Computed values

orthorhombic O4SiTi (space group Cmmm, orthorhombic)
functional: DFT-LDA
remark: without LO-TO splitting
maximum zone-center phonon frequency (no LO-TO splitting): 871 cm⁻¹

monoclinic CrLiS2 (space group C2/m, monoclinic)
functional: r2SCAN meta-GGA
calculated electronic band gap: 1.50 eV

triclinic SeTe (space group P1, triclinic), ordering with P1 symmetry, 67% of pairs unlike
functional: GGA-PBEsol
formation energy: -0.01 eV/atom

tetragonal BaGa2O6Zr (space group P4/mmm, tetragonal), at the lattice parameters of BaAl2ZrO6
functional: GGA-PBE
calculated lowest direct bandgap: 2.338 eV

rhombohedral ordered CdS0.6Se0.2Te0.2 (space group R3m, rhombohedral)
functional: GGA-PBE
V/N: 28.8 Å³ per atom

rhombohedral GaO3Sc (space group R32, rhombohedral)
functional: GGA-PBE
remark: doubtful: it includes the strain energy of another functional's geometry
formation energy: -2.61 eV/atom

B2 AlNi, (111) plane strained biaxially by -0.8%
functional: GGA-PBE
V/N: 12.0 Å³ per atom
measured: unstrained AlNi (Pm-3m): volume = 11.96 Å³/atom (diffraction)

hexagonal ordered ScGa0.5Al0.5O3 (space group P-6m2, hexagonal), uniaxial strain ∥ [0001]: +1.6%
functional: SevenNet-l3i5 (machine-learned potential)
V/N: 11.0 Å³ per atom